Simulation summary

- intermetallic AgNi<sub>2</sub>Ga (P4/mmm, no. 123): r2SCAN volume 12.8 Å³/atom
- Br<sub>6</sub>CdGeLi<sub>2</sub> (R3, no. 146): optB88-vdW volume 26.6 Å³/atom
- KNaMg2P2 (P4mm): r2SCAN volume 23.2 Å³/atom
- intermetallic Zr<sub>3</sub>Al (P6<sub>3</sub>/mmc, no. 194): LDA volume 19.9 Å³/atom; vs observed: Zr3Al (Pm-3m): volume = 21.18 Å³/atom (diffraction)
- Cu<sub>2</sub>HgS<sub>4</sub>Si (I-42m, no. 121): HISS volume 19.3 Å³/atom
- Ga5P3As2 (I-4m2): r2SCAN volume 21.2 Å³/atom
- intermetallic TaRh<sub>2</sub>Cu (Pmmm, no. 47): PBEsol volume 14.1 Å³/atom
- Ca<sub>3</sub>O<sub>12</sub>Pb<sub>2</sub>Sn<sub>2</sub>Sr (P1, no. 1): r2SCAN volume 13.3 Å³/atom